Computed values

At the LDA level, the N<sub>O</sub> defect (site 2 of 2) in ScCu<sub>2</sub>InO<sub>4</sub> [P-3m1, #164] (doped with 6.25% nitrogen) shows a calculated gap between filled and empty levels of 0.000 eV.

According to PBEsol, ordered In<sub>0.25</sub>Al<sub>0.75</sub>As [Amm2, #38] has a volume of 24.1 Å³ per atom.

According to LDA, PbBr<sub>2</sub> [P6<sub>3</sub>mc, #186] has a volume of 32.6 Å³ per atom. Experimentally, PbBr2 (Pnma) has a volume of 30.32 Å³/atom (diffraction).

At the LDA level, the Mg<sub>3</sub>NP (100) surface [Pnma, #62] (film thickness 5.9 Å) shows a calculated band gap of 1.43 eV.

At the PET-OMat-S+D3(BJ) (machine-learned potential) level, the As<sub>Se</sub> defect in ordered GaSe<sub>0.5</sub>S<sub>0.5</sub> [P-6m2, #187] (substituted fraction x = 1/8) shows a substitution energy of 1.52 eV.

At the PBEsol level, the O<sub>i</sub>[0] defect in Ta<sub>2</sub>NbC<sub>3</sub> [I4/mmm, #139] (30-atom supercell) shows a density of states within about 0.4 eV of the Fermi level of 0.304 states/eV per atom.

At the HSE06@PBE level, Ge<sub>2</sub>N<sub>2</sub>O [Cmc2<sub>1</sub>, #36] shows a calculated widest gap near the Fermi level of 4.098 eV and a calculated gap between filled and empty levels of 4.098 eV.

At the revPBE+D3(BJ) level, an atomically thin sheet of ordered InTe<sub>0.75</sub>S<sub>0.25</sub> (remark: doubtful) shows an ionization potential of 5.14 eV.

According to PBE, ordered Ta<sub>0.5</sub>Nb<sub>0.5</sub>N [Pmc2<sub>1</sub>, #26] has a lattice constant a of 3.203 Å, a lattice constant b of 5.726 Å, a lattice constant c of 5.679 Å, a density of 9.624 g/cm³, a mean distance to the nearest neighbour of 2.054 Å and a shortest distance between two atoms of 2.018 Å.

At the HSE06 level, the SrH<sub>2</sub> (110) surface [Fm-3m, #225] (film thickness 8.3 Å) shows an ionization potential of 3.99 eV.

According to PBE+D3(BJ), a sheet of AgP2VSe6 [C2] (1 layer) has an ionization potential of 5.02 eV.

At the RPBE level, the α-Fe (001) surface (film thickness 14.2 Å) shows a calculated band gap of 0.00 eV. Measurements on bulk Fe (Im-3m) find a band gap of 0 eV (a metal, no gap).

According to PBE+D3(BJ), SnPbI<sub>4</sub> [P2/m, #10] has a mean electronic relative permittivity of 6.642 and a long-wavelength refractive index (mean over directions) of 2.577.

At the PBEsol level, the V<sub>B</sub>[0] defect in Ga<sub>3</sub>BP<sub>3</sub>Sb [P3m1, #156] (32-atom supercell) shows a density of states within about 0.4 eV of the Fermi level of 0.167 states/eV per atom.

At the PBE level, the V<sub>W</sub>[0] defect in WAlBi [I4mm, #107] (27-atom supercell) shows a mean outward shift of the defect site's first shell of neighbours of 0.014 Å and a largest shift of a host atom of 0.138 Å.

At the PBE level, La<sub>2</sub>Ag<sub>4</sub>MgIn [P4/mmm, #123] shows a volume of 24.0 Å³ per atom.

At the RPBE level, a (111) thin film of ordered Mg<sub>0.75</sub>Cd<sub>0.25</sub> (thickness ≈ 13 Å, Al substituted for the outermost Cd) (remark: doubtful) shows a density of states within about 0.2 eV of the Fermi level of 0.419 states/eV per atom.

According to PBE, the (11-20) surface of Ni2AsBi [P-6m2] (7.6 Å film) has a surface energy of 0.73 J/m².

According to PET-OMAD-S+D3(BJ) (machine-learned potential), an atomically thin sheet of CdTeMoO<sub>6</sub> [P-42<sub>1</sub>m, #113] (2L) has a cleavage energy of 0.75 J/m².

According to MACE-MPA-0+D3(BJ) (machine-learned potential), the ordered Sn<sub>0.5</sub>Si<sub>0.5</sub>O<sub>2</sub> (110) surface [C222<sub>1</sub>, #20] (film thickness 15.3 Å) has a surface energy of 0.57 J/m².

According to r2SCAN, the ordered Sn<sub>0.5</sub>Ge<sub>0.25</sub>Si<sub>0.25</sub> (11-20) surface [R3m, #160] (6.4 Å thick hydrogen-passivated film) has an ionization potential of 4.88 eV.

At the PBE level, HfMoCN [P3, #143] shows a density of states within about 0.4 eV of the Fermi level of 0.306 states/eV per atom.

At the PBEsol level, the S<sub>Te</sub> defect in NiAs-type ScTe [P6<sub>3</sub>/mmc, #194] (12.5% S-doped, under +1% (0001) epitaxial strain) shows a lattice constant a of 4.083 Å, a lattice constant c of 6.671 Å, a mean distance from the doped site to its 6 nearest neighbours of 2.633 Å and a change in volume per atom of -2.768 %.

According to WC, Co<sub>4</sub>Ag<sub>3</sub>Pd [R-3m, #166] (remark: doubtful: it includes the strain energy of another functional's geometry) has an energy of mixing from CoAg and CoPd in the R-3m structure of 7.951 meV/atom.

According to SCAN, a neutral O interstitial in TaSe2 [P63/mmc] (24-atom cell, Se-rich) (remark: doubtful: it includes the strain energy of another functional's geometry) has a defect formation energy of -1.51 eV.

At the r2SCAN+rVV10 level, CaAg [Cmcm, #63] shows a calculated band gap of 0.00 eV.

At the MACE-MPA-0+D3(BJ) (machine-learned potential) level, Mo<sub>3</sub>SeS<sub>5</sub> [Cm, #8] shows an energy of formation of -0.95 eV per atom.

According to LDA, an atomically thin sheet of ZrS<sub>3</sub> has a hole mass (harmonic mean over directions) of 0.481 m_e and a mean in-plane Young's modulus of the sheet of 97.15 N/m.

At the PBEsol level, SnGe<sub>5</sub> [Imm2, #44] shows a volume of 24.7 Å³ per atom.

At the PBEsol level, the WMoC (11-20) surface [P3m1, #156] (film thickness 4.6 Å) shows a surface energy of 3.51 J/m².

According to PET-MAD-S 1.6 (machine-learned potential), the HfMoN<sub>2</sub> (11-20) surface [P-6m2, #187] (film thickness 4.4 Å) has a surface energy of 2.54 J/m².

According to PBE+D3(BJ), an atomically thin sheet of HfTaSe<sub>4</sub> [P2/m, #10] (1 ML) has a mean distance to the nearest neighbour of 2.619 Å, a height between the outermost atoms of 3.282 Å, a lattice constant a of 3.576 Å and a lattice constant b of 6.221 Å.